Formula & Symmetry & Case & Theory & Result & measured \\
\hline
PbS$_{3}$Se$_{2}$Zn$_{4}$ & Imm2, #44 & - & r2SCAN+rVV10 & calculated smallest valence-to-conduction band gap at the same k-point 1.756 eV & - \\
Ba$_{4}$Ge$_{3}$O$_{12}$Sn & P1, #1 & +2% biaxial strain parallel to (001), zero out-of-plane strain & hybrid DFT (HSE06) & calculated smallest valence-to-conduction band gap at the same k-point 4.740 eV; mean in-plane normal stress in the tension-positive convention 2.121 GPa & - \\
O$_{5}$P$_{2}$ & C2/c, #15 & - & DFT (PBEsol) & calculated smallest valence-to-conduction band gap at the same k-point 5.311 eV & - \\
Al$_{2}$HgPo$_{4}$ & I-4, #82 & (001) biaxial strain, ε = +2% & hybrid DFT (HSE06) & calculated smallest valence-to-conduction band gap at the same k-point 0.829 eV; strain energy per atom 2.694 meV/atom; mean in-plane normal stress in the tension-positive convention 0.612 GPa & - \\
YSc3In2N6 & Amm2 & - & DFT (PBEsol) & calculated smallest valence-to-conduction band gap at the same k-point 0.836 eV & - \\
LiTaO3 & Cmmm & - & DFT (PBEsol) & calculated smallest valence-to-conduction band gap at the same k-point 2.865 eV & LiTaO3 (R3c): smallest direct gap = 4.9 eV (298 K) \\
MoO$_{3}$ & Cmcm, #63 & (100) biaxial strain, ε = -1.6% & hybrid DFT (HSE06) & calculated smallest valence-to-conduction band gap at the same k-point 1.927 eV & MoO3 (orthorhombic alpha-MoO3, Pnma): smallest direct gap = 3.2 eV (nanostructure, diffuse reflectance spectroscopy) \\
Br$_{2}$SSn$_{2}$ & R-3m, #166 & - & GW (G0W0 from HSE06) & calculated smallest valence-to-conduction band gap at the same k-point 1.510 eV & - \\